diffusion Monte Carlo run on rhombohedral NaBO2 (sodium metaborate) (R-3c, no. 167), r²SCAN-relaxed geometry finished: cohesive energy = 5.65 eV atom⁻¹
r2SCANh run on B2 HfRu finished: mean atomic volume = 16.8 A^3/atom [observed: volume = 16.77 Å³/atom (diffraction)]
DFT-HSE06 run on C15 HfMo2 finished: E_f = -0.15 eV atom⁻¹ [observed: formation enthalpy = -19.2 kJ/mol, or -0.06633 eV/atom (powder, high-temperature direct synthesis calorimetry)]
r2SCAN+D4 run on hexagonal Sc3In (P63/mmc, no. 194) finished: E_f = -0.39 eV atom⁻¹
rev-vdW-DF2 run on rock salt silver monochloride finished: speed of sound for longitudinal waves = 3.28 km s⁻¹, transverse sound velocity = 1.19 km s⁻¹, TD = 142 K [observed: longitudinal speed of sound = 3.132 km/s (rock salt, 293 K, Hill average of single-crystal constants, ultrasonic pulse), transverse speed of sound = 1.206 km/s (rock salt, 300 K, Hill average of single-crystal constants, ultrasonic pulse), Debye temperature = 180 K (calorimetric, Debye fit near T = 0.3 theta)]
DFT-HSE06 run on orthorhombic Sr2(VO)3(SeO3)5 (Pnma, no. 62) finished: computed direct band gap = 4.07 eV
BEEF-vdW run on D022 NbAl3 (I4/mmm) finished: E_f = -0.44 eV atom⁻¹
BEEF-vdW run on cubic PtAs2 (platinum diarsenide) (Pa-3, no. 205) finished: lattice parameter a = 6.104 Å [observed: a = 5.94 Å (sperrylite, pyrite type, X-ray diffraction)]
DFT-PBE run on K2Ca(CO3)2 (R-3m) finished: lattice parameter a = 5.433 Å, lattice parameter c = 18.624 Å [observed: a = 5.38, c = 18.12 Å (bütschliite)]
rVV10 run on full-Heusler Ru2TiGe finished: lattice parameter a = 6.124 Å [observed: a = 6.034 Å (polycrystal, 300 K, powder X-ray diffraction)]
DFT-r2SCAN run on Ba3ThSe7 (Imm2) finished: lattice parameter a = 5.858 Å, cell parameter along the b axis = 12.574 Å, lattice parameter c = 9.602 Å
r2SCANh run on BaV2O6·H2O (P212121) finished: E_f = -2.41 eV atom⁻¹
HSEsol run on rock salt tantalum(IV) carbide finished: lattice parameter a = 4.427 Å [observed: a = 4.445 Å (X-ray diffraction)]
vdW-DF-cx run on chalcopyrite zinc tin diarsenide finished: mean atomic volume = 25.2 A^3/atom [observed: volume = 25.04 Å³/atom (diffraction)]
DFT-r2SCAN run on C14 TaFe2 finished: cohesive energy = 5.83 eV atom⁻¹
r2SCANh, Reuss's bound, as under hydrostatic pressure run on huntite-type gadolinium ferroborate finished: bulk elastic modulus = 177 GPa